Computed values

wurtzite BN, ε_[11-20] = -3%, uniaxial | QSGW | calculated smallest direct gap: 10.83 eV; vs expt.: BN (hexagonal (layered), P63/mmc): smallest direct gap 6.42 eV (film, 300 K, photocurrent excitation spectroscopy)
MgCdZn2S4 (I-42m), ε_[110] = -1.5%, uniaxial | HSE | calculated smallest direct gap: 3.185 eV
TiZr2S3Se3 (P3m1), on the lattice of HfZr2S3Se3 | LDA (remark: doubtful: the gap is so narrow that the bands may be crossed or inverted) | calculated smallest direct gap: 0.186 eV
Cs3NaMoWO8 (P3m1), ε_biax = +1% in the (0001) plane | r²SCAN+D3(BJ)-ATM | calculated smallest direct gap: 5.127 eV
In3GaSb4 (I-42m) | HSE | calculated smallest direct gap: 0.302 eV
Ba3Sc2Cu2O5S2 (I4/mmm), ε_[001] = -2.25%, uniaxial | HSE | calculated smallest direct gap: 2.966 eV; vs expt.: unstrained Ba3Sc2Cu2O5S2 (I4/mmm): band gap 3.27 eV (powder, diffuse reflectance)
AgCuZnGeSe4 (I-4), on the lattice of AgCuZnSnSe4 | HSE | calculated smallest direct gap: 0.918 eV
InAuI2 (C2/m), ε_[100] = -1%, uniaxial | B1WC | calculated smallest direct gap: 1.854 eV
zinc-blende SiC, ε_biax = +0.5% in the (111) plane | WC | calculated smallest direct gap: 4.457 eV; vs expt.: unstrained SiC (3C, F-43m): smallest direct gap 5.8 eV (X5v-X1c critical point transition, assigned with band calculation, reflectivity)
Zn4InGaO7 (P63/mmc), +3% axial strain along [1-100] at fixed cross-section | r²SCAN+D3(BJ)-ATM | calculated smallest direct gap: 1.438 eV
L21 TaFe2Al, ε_biax = +2.4% in the (110) plane | HSE | calculated smallest direct gap: 1.413 eV
FrKI2 (R-3m), +3% biaxial strain in the (0001) plane | BEEF-vdW | calculated smallest direct gap: 3.487 eV
ullmannite-type IrBiTe | DSH | calculated smallest direct gap: 1.029 eV
RbY2AgS4 (P-6m2) | DD-r²SCANH | calculated smallest direct gap: 4.127 eV
chalcopyrite ZnSnP2, ε_[001] = -0.8%, uniaxial | HSE | calculated smallest direct gap: 1.667 eV | energy relative to the unstrained cell: 0.349 meV/atom | uniaxial stress, positive in tension: -0.614 GPa; vs expt.: unstrained ZnSnP2 (chalcopyrite, I-42d): band gap 1.66 eV (at Γ)
PbSn4SeTe4 (I4mm) | GGA-PBEsol | calculated smallest direct gap: 0.290 eV
MgAl2Se4 (I-42m) | DD-r²SCANH | calculated smallest direct gap: 3.879 eV
Cd4Hg2STe5 (P3m1) | PBE0-1/3 | calculated smallest direct gap: 1.476 eV
SrO4Br2 (Ccce) | PBEsol+D3(BJ) (remark: doubtful: it relaxed to a cell whose proportions differ from the given one's by over 8%) | calculated smallest direct gap: 1.220 eV
Zn5SSe4 (R3m) | r²SCAN | calculated smallest direct gap: 1.894 eV; vs expt.: ZnS0.2Se0.8 (P63mc): band gap 2.84 eV (nanostructure, UV-vis absorption edge)
orthorhombic LaYO3, ε_biax = -2.4% in the (001) plane | GW (G0W0 from PBEsol) | calculated smallest direct gap: 7.343 eV
AlRhF6 (R-3), ε_[1-100] = -1.5%, uniaxial | B3PW91 | calculated smallest direct gap: 4.540 eV
CdZn3Se2Te2 (R3m), +2.25% uniaxial strain along [11-20] | DSH | calculated smallest direct gap: 1.136 eV
HfOSe (P4/nmm), lattice fixed to that of HfOS | r²SCAN | calculated smallest direct gap: 0.915 eV